Computed values

At the r2SCAN meta-GGA level, ScInTe2 (Cm) shows a V/N of 31.1 Å³ per atom. At the MS1 level, Hf2CSb (R-3m) shows a V/N of 17.3 Å³ per atom. At the HSE06 hybrid DFT level, Cd3 Pb2 S1 Te4 (R3m, rhombohedral) shows a V/N of 37.8 Å³ per atom. At the mBEEF level, hexagonal MgB$_{2}$ shows a V/N of 9.4 Å³ per atom. As measured, it has a volume of 9.68 Å³/atom (diffraction). At the r2SCAN meta-GGA level, In1 N1 Zr2 (P6$_{3}$/mmc, hexagonal) (+1.5% uniaxial deformation along [0001]) shows a V/N of 17.6 Å³ per atom. According to r2SCAN meta-GGA, AgCuHgPbSe4 (I-4) has a V/N of 27.2 Å³ per atom. At the r2SCAN meta-GGA level, YInO3 (Pnma) (at 4.5 GPa) shows a V/N of 12.6 Å³ per atom. In the lab, YInO3 (P63cm) at ambient pressure shows a volume of 13.86 Å³/atom (diffraction). At the HISS level, Ag1 Hf2 Ti1 (P4/mmm, tetragonal) shows a V/N of 19.8 Å³ per atom. At the HISS level, Ti6In2N (Fm-3m) shows a V/N of 15.8 Å³ per atom. At the DFT (PBEsol) level, Nb2 O7 Sr2 (C2/m, monoclinic) shows a V/N of 17.6 Å³ per atom. In the lab, Nb2 O7 Sr2 (Cmc21) shows a volume of 13.58 Å³/atom (diffraction). At the MACE-MPA-0 (machine-learned potential) level, Ag1 Pd1 Sc1 Zn1 (F$\bar{4}$3m, cubic) shows a V/N of 17.2 Å³ per atom. At the rev-vdW-DF2 level, 4H-SnS$_{2}$ (P6$_{3}$mc, hexagonal) (at p = 2 GPa) shows a V/N of 21.8 Å³ per atom.